{"formula": "fluorite-type LaH₂", "case": "(110)-plane biaxial strain: +2%", "observed": "unstrained LaH2 (Fm-3m): volume 15.00 Å³/atom (diffraction)", "xc": "DFT-PBEsol", "cell volume per atom [Å³/atom]": 15}
{"formula": "CsRb₂As", "sg": "No. 225", "xc": "PET-OMat-S (machine-learned potential)", "cell volume per atom [Å³/atom]": 41}
{"formula": "LaPd₂Pt₂Ag", "sg": "No. 44", "xc": "r2SCAN+SOC", "cell volume per atom [Å³/atom]": 18}
{"formula": "CdZnSSe", "sg": "P3m1", "case": "-1.6% biaxial strain in the (0001) plane", "xc": "DFT-HSE06", "cell volume per atom [Å³/atom]": 24}
{"formula": "D03 Mn₃Ga", "sg": "No. 225", "xc": "DFT-HSE06", "remark": "not the ground state; doubtful", "cell volume per atom [Å³/atom]": 17}
{"formula": "TaN", "sg": "P63/mmc", "observed": "volume 9.89 Å³/atom (diffraction)", "xc": "PET-OMat-S (machine-learned potential)", "cell volume per atom [Å³/atom]": 11}
{"formula": "Hf₃BN₂", "sg": "No. 71", "case": "(001)-plane biaxial strain: -1.5%", "xc": "DFT-PBEsol", "cell volume per atom [Å³/atom]": 12}
{"formula": "In₃Al₂N₄Sb", "sg": "No. 44", "xc": "DFT-PBEsol", "cell volume per atom [Å³/atom]": 17}
{"formula": "In₂Sc₂Zr", "sg": "No. 139", "xc": "DFT-HSE06", "cell volume per atom [Å³/atom]": 24}
{"formula": "Ba₂MgTe₂Cl₂", "sg": "No. 139", "xc": "DFT-PBEsol", "cell volume per atom [Å³/atom]": 35}
{"formula": "face-centered cubic Au", "case": "ε_[111] = +0.75%, uniaxial", "observed": "unstrained Au (Fm-3m): volume 16.96 Å³/atom (diffraction)", "xc": "MS0", "cell volume per atom [Å³/atom]": 17}
{"formula": "AsS2", "sg": "C2", "xc": "optB88-vdW", "cell volume per atom [Å³/atom]": 23}
{"formula": "CsMg₄P₃", "sg": "No. 123", "xc": "DFT-PBEsol", "cell volume per atom [Å³/atom]": 25}
{"formula": "Cu₃Sn", "sg": "No. 194", "case": "(112̄0)-plane biaxial strain: +1.5%", "observed": "unstrained Cu3Sn (Cmcm): volume 14.29 Å³/atom (293 K, diffraction)", "xc": "DFT-HSE06", "cell volume per atom [Å³/atom]": 15}
{"formula": "weberite-type La₃TaO₇", "case": "ε_[100] = +1%, uniaxial", "xc": "DFT-PBEsol", "cell volume per atom [Å³/atom]": 15}
{"formula": "Cs₂KInBrCl₃", "sg": "No. 6", "xc": "DFT-r2SCAN", "cell volume per atom [Å³/atom]": 38}
{"formula": "Lu₂PdAg", "sg": "No. 123", "xc": "DFT-PBEsol", "cell volume per atom [Å³/atom]": 21}
{"formula": "Zr₂MnTi₃Nb₃Au₃", "sg": "No. 35", "xc": "PET-OMat-S (machine-learned potential)", "cell volume per atom [Å³/atom]": 18}
{"formula": "Ag₂Al₂TeS₃", "sg": "No. 5", "xc": "MACE-MPA-0 (machine-learned potential)", "cell volume per atom [Å³/atom]": 24}
{"formula": "In5AlAs3Bi3", "sg": "P3m1", "case": "-2% uniaxial strain along [11-20]", "xc": "PET-OMat-S+D3(BJ) (machine-learned potential)", "cell volume per atom [Å³/atom]": 32}
{"formula": "BaCaZn2Ge2", "sg": "Imm2", "xc": "SOGGA", "cell volume per atom [Å³/atom]": 24}
{"formula": "InCrO₂", "sg": "No. 166", "case": "(112̄0)-plane biaxial strain: +1.5%", "xc": "MACE-MPA-0 (machine-learned potential)", "cell volume per atom [Å³/atom]": 14}
{"formula": "Sc3Pd2Ga3Si", "sg": "P-62m", "xc": "DFT-PBEsol", "cell volume per atom [Å³/atom]": 17}
{"formula": "RbBaSbCl₆", "sg": "No. 149", "xc": "DFT-HSE06", "cell volume per atom [Å³/atom]": 38}